Computed values

[PET-OMat-S (machine-learned potential)] B4PAsSb2 (Pm): lowest Γ-point phonon frequency excluding acoustic modes (imaginary reported as negative) = 121.1 1/cm
[PBE+U] Cs3Co2NiF9 (Cm, no. 8): unit cell dimension a = 10.88 Å, b = 6.276 Å, c = 8.399 Å, interaxial angle β in the conventional cell = 115.5 degrees
[MACE-MPA-0 (machine-learned potential)] ordered AgIn0.5Al1.5 (Fmm2, no. 42): isotropic shear modulus μ (Hill approximation) = 13.05 GPa, VRH-averaged elastic modulus E = 36.71 GPa
[DFT (PBEsol)] Zn3PSb (Pmm2, no. 25): electronic DOS in a window of about ±0.2 eV centered on the Fermi energy = 0.178 states/eV per atom
[r2SCAN+D3(BJ)] beta-BiI, +1% uniaxial strain along [100]: conduction-band effective mass = 0.21 m_e; vs observed: BiI (C2/m): electron mass = 0.15 m_e (2.6e+18 carriers per cm³, in the basal plane, Shubnikov-de Haas cyclotron mass)
[DFT (PBEsol)] Sr2ZrPbO6 (P4/mmm, no. 123): conduction-band effective mass = 0.23 m_e
[rev-vdW-DF2] RuO4 (C2/c), at 4 GPa: conduction-band effective mass = 3.11 m_e
[MACE-MPA-0 (machine-learned potential)] ordered Cd0.2Zn0.8Se (I-4m2, no. 119), -3% uniaxial strain along [001]: E_strain = 2.459 meV per atom, uniaxial stress σ (positive in tension) = -0.999 GPa
[PET-OMat-S (machine-learned potential)] Al3PAsSb (P3m1, no. 156): bulk elastic modulus = 63 GPa
[GFN1-xTB (tight binding)] Si2CGe (P3m1, no. 156): volume = 16.6 Å3/atom
[revTPSS] Mg2CdFeO4 (P4/mmm, no. 123): electronic DOS in a window of about ±0.2 eV centered on the Fermi energy = 0.265 states/eV per atom, spin polarization near the Fermi level = -58.80 %, maximum local spin moment = 3.179 Bohr magnetons
[rigid-ion Morse (force field)] Zr2TiSiO8 (Cmmm, no. 65), -3% uniaxial strain along [100], other dimensions held: E_strain = 15.58 meV per atom, uniaxial stress σ (positive in tension) = -15.78 GPa
[MACE-MPA-0 (machine-learned potential)] NaBiTe2 (I41/amd, no. 141), +6.75% shear strain between [110] and [001] (remark: doubtful: the cells may differ in a second way, such as a distortion that only some of them made, so their differences needn't come from the stated change): E_strain = -1.441 meV per atom, shear stress = 0.521 GPa
[AM05] Pt2PdRuGe2Si2 (Pm, no. 6) (remark: doubtful: it includes the strain energy of another functional's geometry): E_form = -0.57 eV per atom
[r2SCAN meta-GGA] GaAl2PAs2 (P3m1, no. 156), +0.75% uniaxial strain along [0001]: volume = 22.1 Å3/atom
[MACE-MPA-0 (machine-learned potential)] NaBiZr2O6 (Fm-3m, no. 225): volume = 14.4 Å3/atom